α′-Ag3In (Pm-3m) by PBE (remark: doubtful: it includes the strain energy of another functional's geometry) → formation energy 0.0 eV/atom
Ge3Si3N8 (P-6, hexagonal), Ga at the Si position (Ga_Si), site fraction 1/6 by LDA → lattice constant a 7.845 Å, lattice constant c 2.994 Å, mean distance from the doped site to its 4 nearest neighbours 1.868 Å, change in volume per atom 2.235 %
HfZrPt2Se8 (C2/m) by optB88-vdW (remark: doubtful: the cell and its end members may not have kept one structure) → energy of mixing from HfPtSe4 and ZrPtSe4 in the P2/m structure -0.107 meV/atom
In3SbAs2 (Cmc21, orthorhombic) by MACE-MPA-0 (machine-learned potential) → bulk modulus 46 GPa
Al6In2CdSr3Sb3 (P31m, trigonal) by PBEsol → volume 27 Å³/atom
hcp metallic lead, (0001) face, slab thickness = 17.5 Å by PBEsol → work function 3.9 eV [experimental value: Pb (Fm-3m): work function = 4 eV (photoelectric)]
Sn5GeSi4 (Cm), neutral Li interstitial, 30-atom cell by PBEsol → largest shift of a host atom 0.062 Å
Al5GaAs6 (P3m1, trigonal), Si at the Ga position (Si_Ga), site fraction 1/4 by PBEsol → lattice constant a 4.014 Å, lattice constant c 19.74 Å, mean distance from the doped site to its 4 nearest neighbours 2.409 Å, change in volume per atom -0.113 %
SnSi4CGe4 (Imm2, orthorhombic), (100) face, slab thickness = 3.8 Å by r2SCAN+D3(BJ) (remark: doubtful) → work function 4.5 eV
K9Te3H2F (P-3m1) by PBEsol → formation energy -1.0 eV/atom
TiZrSr2O6 (I4/m, tetragonal) by rigid-ion Morse (force field) → volume 13 Å³/atom
Cu2NF (P-4m2), O substituting for F, 25% O by r2SCAN+D3(BJ) → density of states within about 0.4 eV of the Fermi level 0.349 states/eV per atom
AlB3N4 (P-4m2), Hg substituting for B (site 2 of 2), 16.7% Hg by LDA (remark: doubtful) → net spin moment of the cell 0.486 μB, largest spin moment on one atom 0.070 μB
Pd3Co4, thin (100)-oriented layer, ~10 Å slab cut parallel to {211} of the cubic parent structure, with Ni occupying the outermost Pd sites by LDA → density of states within about 0.2 eV of the Fermi level 1.196 states/eV per atom, spin polarisation near the Fermi level -74.42 %, largest spin moment on one atom 1.746 μB
Si3C (R-3m, rhombohedral), S at the C position (S_C), site fraction 1/8 by r2SCAN (remark: doubtful: the cell, or its vacuum, may be too small for this result) → substitution energy -0.5 eV
orthorhombic tridymite (silicon dioxide) (C2221, orthorhombic), (110) face, slab thickness = 13.1 Å by HSE06@PBE → computed band gap 3.6 eV [experimental value: bulk SiO2 (amorphous): band gap = 9.1 eV]
InGa2Al3N6 (Pm), Se substituting for N (next to 1 Al, 1 Ga and 2 In), 1 in 12 by r2SCAN → lattice constant a 5.666 Å, lattice constant b 3.238 Å, lattice constant c 8.045 Å, mean distance from the doped site to its 4 nearest neighbours 2.372 Å, change in volume per atom 6.818 %
Cr4CdMgSe8 (F-43m, cubic) by PBEsol+U → volume 22 Å³/atom
TiCu2MgO4 (C2/m, monoclinic) by MACE-MPA-0 (machine-learned potential) → volume 12 Å³/atom
ilmenite-type MgSnO3 (R-3), (0001) surface, 18.8 Å film by PBEsol → computed band gap 2.8 eV [experimental value: MgSnO3 (phase not stated): optical gap = 3.38 eV (film, direct allowed, spray-deposited from 1:1 Mg:Sn solution, annealed at 500 C, Tauc plot)]
BiCuAu (P4/nmm, tetragonal), (100) face, slab thickness = 6.3 Å by PBE (remark: doubtful: it includes the strain energy of another functional's geometry) → surface energy 0.6 J/m2
aluminium bromide (C2/m, monoclinic), free-standing 2D crystal, 2 layers thick by r2SCAN+rVV10 → electron affinity 2.9 eV
Y2Re2AlSb (Amm2), (010) surface, 8.4 Å film by PBEsol → work function 4.1 eV
RuGe (Pm-3m, cubic), Pd at the Ru position (Pd_Ru), site fraction 1/16 by r2SCAN (remark: doubtful) → net spin moment of the cell 0.222 μB, largest spin moment on one atom 0.104 μB
FeCoB2 (I-4m2) by MACE-MPA-0 (machine-learned potential) → shear modulus (Hill average) 144.2 GPa, Young's modulus (Hill average) 360.7 GPa, elastic constant C11 337.3 GPa, elastic constant C12 205.4 GPa, elastic constant C13 163.7 GPa, elastic constant C33 439.5 GPa
alpha-calcium metal, (110) face, slab thickness = 5.8 Å by PBE → density of states within about 0.2 eV of the Fermi level 1.619 states/eV per atom
Al2SbAs (P-4m2, tetragonal) by PBE+D3 → energy of mixing from AlSb and AlAs in the F-43m structure 34.02 meV/atom
NbSiC2 (P63mc, hexagonal), neutral C vacancy (V_C) (4-fold site), 32 atoms per supercell, pure elements as reference by optB88-vdW (remark: doubtful: it includes the strain energy of another functional's geometry) → formation energy 0.2 eV
Fe3Mn2 (Fmmm, orthorhombic) by r2SCAN → magnetic moment 1.7 μB/atom
ZrHfN2 (P-6m2, hexagonal), neutral N vacancy (V_N), 36 atoms/cell by LDA → density of states within about 0.4 eV of the Fermi level 0.275 states/eV per atom
WAsI (Pm, monoclinic) by r2SCAN (remark: doubtful: it includes the strain energy of another functional's geometry) → formation energy 0.2 eV/atom
BaNaP (P-62m, hexagonal) by r2SCAN+D3(BJ)-ATM → volume 28 Å³/atom [experimental value: volume = 28.37 Å³/atom (diffraction)]